Computed values

GGA-PBEsol gives MgHg₆Te₇ [R3m] a formation energy of -0.2 eV per atom.

EAM (force field) gives Zr₃Ni₄ [I4/mmm] (remark: doubtful: it relaxed to a cell whose proportions differ from the given one's by over 8%) an elastic constant C44 of 68.81 GPa, a Poisson's ratio (Hill average) of 0.328, a longitudinal speed of sound in a polycrystal of 4.939 km/s, a transverse speed of sound in a polycrystal of 2.501 km/s and an elastic Debye temperature of 338.4 K.

HSE06 hybrid DFT predicts that NbIrSi [P6̄2m] has a computed band gap of 0.0 eV.

PET-OMat-S (machine-learned potential) predicts that Ni₂BC [P1̄] has a volume of 9 Å³ per atom.

r2SCAN meta-GGA predicts that NiIn5 [I4/mcm] (+1.5% biaxial strain in the (001) plane, other dimensions held) has a computed band gap of 0.0 eV.

GGA-PBEsol predicts that RuRh₈ [I4/mmm] has a density of states within about 0.2 eV of the Fermi level of 1.098 states/eV per atom.

HSE12 gives MgTe [P63/mmc] (at 4 GPa) a computed smallest direct gap of 1.581 eV and a median energy of the optical transitions of 5.981 eV. In the lab, MgTe (F-43m) at ambient pressure shows a band gap of 3.6 eV.

GGA-PBEsol predicts that Pt7Pb [Fm-3m] has a Poisson's ratio (Hill average) of 0.400, a longitudinal speed of sound in a polycrystal of 3.885 km/s, a transverse speed of sound in a polycrystal of 1.586 km/s and an elastic Debye temperature of 212.5 K.

GGA-PBEsol gives CuMgAlSe3 [Cm] a formation energy of -0.8 eV per atom.

Stillinger-Weber (force field) gives Hg2Zn5S4Se3 [R3m] a lowest optical phonon at the zone centre (negative if imaginary) of 28.69 cm⁻¹.

rev-vdW-DF2 gives Ga₂Se₃ [Pnma] (with the lattice vectors of Sb₂Se₃) (remark: doubtful) a refractive index at 193 nm of 1.736 and an extinction coefficient at 193 nm of 2.038. As measured, unstrained Ga2Se3 (F-43m) has a refractive index of 2.7 (Wemple-DiDomenico fit to the index from reflectance below the gap).

HSE06 hybrid DFT predicts that CsRbMgFeH6 [P3m1] has a computed band gap of 3.6 eV.

r2SCAN+rVV10 gives Sn2GeZnSe4 [Pm] an electron effective mass of 0.41 electron masses.

r2SCAN meta-GGA gives Hf₂Zr₆ON [Fm3̄m] (uniaxial [110] strain of +0.5%) a density of 8.260 g/cm³, a mean distance to the nearest neighbour of 2.451 Å, a shortest distance from N to its first shell of neighbours of 2.253 Å, a longest distance from N to its first shell of neighbours of 2.262 Å and a mean transverse strain of -0.128 %.

BLYP predicts that Co₂AlSn₂ [P3̄m1] ((101̄0) in-plane biaxial strain of +2%) has a density of states within about 0.2 eV of the Fermi level of 0.502 states/eV per atom, an energy relative to the unstrained cell of 5.720 meV/atom and a mean in-plane stress, positive in tension of 2.652 GPa.

r2SCAN meta-GGA gives BeAg₂SiS₄ [P1] an electron effective mass of 0.36 electron masses.

PBEsol+DMFT gives Cu2NiSn3 [Cmmm] a largest lasting moment of a d shell in the paramagnet of 0.048 μB, a largest instantaneous moment of a d shell of 0.935 μB and a mass enhancement of the quasiparticles of 1.073.

revTPSS predicts that SrCoHgGa2 [P4/mmm] has a formation energy of -0.3 eV per atom.

r2SCAN+rVV10 gives Ba2NiLi3Si2 [P3m1] a formation energy of -0.3 eV per atom.

SevenNet-l3i5 (machine-learned potential) predicts that K₃SiBr₇ [P4/mbm] has a formation energy of -1.3 eV per atom.

SevenNet-0 (machine-learned potential) predicts that NaCuNiSe₂ [Cm] has a formation energy of -0.5 eV per atom.

SG4 predicts that Y₃B [R3̄m] (with the lattice vectors of Y₃C) has a computed band gap of 0.0 eV.

r2SCAN meta-GGA gives Li₂ZnGeSe₄ [Pmn2₁] an electron effective mass of 0.24 electron masses.

PET-OMat-S (machine-learned potential) gives TaMo₂ [Fd3̄m] (with the lattice vectors of TaCr₂) a shear modulus (Hill average) of 79.46 GPa, a Young's modulus (Hill average) of 226.4 GPa, an elastic constant C11 of 581.3 GPa, an elastic constant C12 of 459.0 GPa, an elastic constant C44 of 94.65 GPa and a Poisson's ratio (Hill average) of 0.424.